First-principles data

PBEsol gives the potassium tungsten oxide KWO₃ in Pm3̄m a density of states within about 0.4 eV of the Fermi level of 0.197 states/eV per atom.
HSE06@PBE gives a sheet of WSSe in R3m (layer count 1) a computed smallest direct gap of 2.354 eV. In experiments on WSSe (alloy, P63/mmc), the optical gap is 1.77 eV (1 layer, micro-photoluminescence peak).
PBE gives Al₄In₄P₄SbAs₃ in Cm (remark: doubtful: it includes the strain energy of another functional's geometry) an energy of mixing from InAlPAs and InAlPSb in the Pm structure of -1.448 meV/atom.
RPBE gives a (001) slab of C54 titanium disilicide in Fddd (10.7 Å thick) a computed band gap of 0.00 eV. Measurements on bulk TiSi2 (Fddd) find a band gap of 0 eV (a metal, no gap).
PBEsol predicts that AuCdSb in F-43m has a lattice constant a of 6.554 Å. Measurements on it find a = 6.253 Å (cubic).
PBEsol predicts that the gallium indium oxide GaInO₃ in R32 has a density of 6.906 g/cm³, a mean distance to the nearest neighbour of 2.029 Å, a lattice constant a of 5.278 Å, a lattice constant c of 13.90 Å and a mean distance from In to its 6 nearest neighbours of 2.181 Å.
PBE gives the bismuth vanadium nitride Bi₃V₃N₈ in Pm a lattice constant a of 8.031 Å, a lattice constant b of 3.326 Å and a lattice constant c of 9.223 Å.
PBE gives a neutral Si vacancy (next to 1 Mo, 5 Si and 4 W) in W3MoGeSi7 in Amm2 (24-atom cell) a density of states within about 0.4 eV of the Fermi level of 0.339 states/eV per atom.
PBE predicts that ScNaSTe in R3m (remark: without LO-TO splitting) has a top optical phonon of 286 cm⁻¹.
PBE predicts that a (110) slab of beryllium iron nickel silicide BeFeNiSi in F4̄3m (9.5 Å thick) (remark: doubtful) has a density of states within about 0.2 eV of the Fermi level of 0.595 states/eV per atom.
PET-OMat-S (machine-learned potential) predicts that a (110) slab of beta1-ZnNi (3.8 Å thick) has a surface energy of 1.50 J/m².
LDA gives the indium aluminum gallium nitride InAl₄GaN₆ in Pm (remark: doubtful: it includes the strain energy of another functional's geometry) an energy of mixing from InGa5N6 and InAl5N6 in the Pm structure of -1.513 meV/atom.
PBE predicts that the I_{Se} defect in ZnMgSSe in Pmm2 (1-in-8 replacement) has a substitution energy of 1.86 eV.
LDA gives a (110) film of manganese zinc sulfide MnZnS₂ (around 7 Å thick, {100} surface in the parent cubic setting, substitutional Mg on the outermost Mn sites) a mean distance to the nearest neighbour of 2.436 Å, a height between the outermost atoms of 5.141 Å and a distance from a replaced site to the nearest atom of the rest of the film of 2.447 Å.
vdW-DF-C09 gives Co substituting for V in VNbS4 in P-6m2 (1 in 4) a density of states within about 0.4 eV of the Fermi level of 0.575 states/eV per atom.
PBEsol gives a (112̄0) slab of scandium thallium selenide ScTlSe₂ in R3̄m (5.9 Å thick) an electron affinity of 3.88 eV.
PBE+D4 gives the (100) surface of CuInF4 in C2/m (13.7 Å film) a work function of 5.24 eV.
MACE-MPA-0 (machine-learned potential) predicts that the neutral V_{O} defect in calcium tantalum oxide CaTaO₃ in Pm3̄m (40-atom supercell, referenced to the pure elements) has a defect formation energy of 3.21 eV.
r²SCAN gives a sheet of ordered GeS₀.₅Se₀.₅ in P2₁/m (layer count 1) an ionization potential of 4.77 eV. When GeS0.5Se0.5 (alloy, Pnma) is measured, the ionisation energy is 5.6 eV (XPS).
PBE gives a (100) slab of titanium iron boride TiFeB₂ in Pmn2₁ (6.0 Å thick) (remark: not the ground state) a surface energy of 3.00 J/m².
PBEsol gives a neutral O vacancy (next to 6 Ce) in Ce2LaO3 in P-3m1 (24-atom cell) a mean outward shift of the defect site's first shell of neighbours of 0.028 Å and a largest shift of a host atom of 0.028 Å.
PBE predicts that TaNb3AsP3 in Pmm2 has a density of states within about 0.4 eV of the Fermi level of 0.258 states/eV per atom.
PBEsol+U predicts that the cesium gadolinium cadmium telluride CsGdCdTe₃ in Cmcm has a largest spin moment on one atom of 6.888 μB.
PET-OMAD-S (machine-learned potential) predicts that a (112̄0) slab of thallium indium disulfide-III (9.6 Å thick) has a surface energy of 0.44 J/m².
PBEsol predicts that a (111) slab of face-centered cubic ruthenium (6.5 Å thick) has a work function of 5.17 eV. In experiments on Ru (P63/mmc), the work function is 4.5 eV.
HSE06 gives BiSbSeTe₂ in R3m (remark: doubtful: the step to a band edge, which was taken from another method's bands, may not hold here) a computed band gap of 0.20 eV.
revPBE predicts that the (100) surface of LaRhGe3 in I4mm (8.9 Å film) (remark: doubtful: it includes the strain energy of another functional's geometry) has a surface energy of 0.82 J/m².
PBE gives FePbGeTaO₆ in F4̄3m a density of states within about 0.4 eV of the Fermi level of 0.478 states/eV per atom, a spin polarisation near the Fermi level of -31.94 % and a largest spin moment on one atom of 2.216 μB.
PBE+D3(BJ) gives a sheet of ordered AlTe₀.₅Se₀.₅ in R3m (layer count 1) a computed band gap of 1.56 eV.
PET-OMat-S+D3(BJ) (machine-learned potential) predicts that ordered GaTe₀.₅Se₀.₅ in P6̄m2 has a shear modulus (Hill average) of 16.82 GPa, a Young's modulus (Hill average) of 42.25 GPa, an elastic constant C11 of 77.52 GPa, an elastic constant C12 of 22.41 GPa, an elastic constant C13 of 10.98 GPa and an elastic constant C33 of 36.67 GPa.
PBE+D3(BJ) gives the Hg_{In} defect in GaInPSb in P3m1 (1-in-9 replacement) a density of states within about 0.4 eV of the Fermi level of 0.186 states/eV per atom.
revPBE+D3(BJ) predicts that the neutral Oᵢ defect in Be₃CS in P3m1 ((0001) biaxial strain ε = -1.2% (indexed on the ordered crystal's axes), 35 atoms per cell, elemental reference states) (remark: doubtful: it includes the strain energy of another functional's geometry) has a defect formation energy of -1.44 eV.